Formula; Space group; Functional; Remark; Result; measured
Fm-3m Al(111) on Fddd TiGe2(111); -; r²SCAN+rVV10; -; "work per unit area to separate the interface into two free surfaces 1.61 J m⁻²; d_min (film–substrate) 2.41 Å; junction contact potential -0.308 eV"; -
Fm-3m Al (110)/P6_3/m Si3N4 (10-10), lattice match 3; -; r²SCAN+rVV10; -; "d_min (film–substrate) 1.98 Å; interface dipole potential -0.307 eV"; -
Fm-3m La (100)/I-4 Cu2ZnSnS4 (100); -; r²SCAN+rVV10; -; d_min (film–substrate) 2.81 Å; -
Fm-3m Al (111)/Pm-3m Ti3InN (111), lattice match 2; -; r²SCAN+rVV10; -; "work per unit area to separate the interface into two free surfaces 3.01 J m⁻²; d_min (film–substrate) 2.60 Å; junction contact potential -0.451 eV"; -
Pmn2_1 WTe2 (001)/R-3m Bi2Se3 (0001); -; r²SCAN+rVV10; -; "d_min (film–substrate) 3.68 Å; interface dipole potential -0.279 eV"; -
monolayer antimonene contacted by Pd (111); -; r²SCAN+rVV10; the sheet didn't stay whole; "work of separation without relaxation 2.05 J m⁻²; vertical distance between the monolayer and the surface 2.26 Å; contact work function 5.36 eV; E_vac(with sheet) − E_vac(without sheet) -0.826 eV"; -
Cu(111) on CaWO4(112) (scheelite structure); -; r²SCAN+rVV10; -; interface distance d_int 1.46 Å; -
P6_3/mmc Tb (0001)/R-3m Ba3Nb2O8 (01-15), lattice match 2; -; r²SCAN+rVV10; this method failed a lab check: work of separation; work per unit area to separate the interface into two free surfaces 1.63 J m⁻²; -
Pm-3m NiAl(110) on Pnma LaAsTe(001); -; r²SCAN+rVV10 with HSE06 band edges; this method failed a lab check: a barrier's change between two metals on one substrate; "n-type barrier height 0.0735 eV; p-type barrier height 0.382 eV"; -
orthorhombic MnCoSi; -; r²SCAN; -; volume 12 Å3/atom; volume = 12.34 Å³/atom (diffraction)
Mn3FeP4; No. 6; r²SCAN; -; volume 12 Å3/atom; -
R-3m Sb2Te2Se (0001)/Fd-3m Ge (111) junction; -; r²SCAN+rVV10 with HSE06 band edges; -; "valence band lineup (Sb2Te2Se measured from Ge) -0.220 eV; conduction band lineup (Sb2Te2Se measured from Ge) -0.684 eV"; -
Pmmn Ag3Sn (100) on a P6_3mc AlN (10-10) substrate; -; r²SCAN+rVV10 with HSE06 band edges; this method failed a lab check: a barrier's change between two metals on one substrate; "n-type barrier height 2.99 eV; p-type barrier height 2.65 eV"; -
Pmc2_1 InGaN2 (010) [wurtzite (10-10)]/Fm-3m CaO (100); -; r²SCAN+rVV10; -; "work per unit area to separate the interface into two free surfaces 1.10 J m⁻²; d_min (film–substrate) 1.99 Å; interface dipole potential 2.22 eV"; -
monolayer MoS2 contacted by Pd (111); -; r²SCAN+rVV10 with HSE06 band edges; this method failed a lab check: a barrier's change between two contacts, against spectra; "n-type barrier height 0.918 eV; p-type barrier height 1.16 eV"; -
B2 RuGa; No. 221; r²SCAN; -; compression modulus 227 GPa; -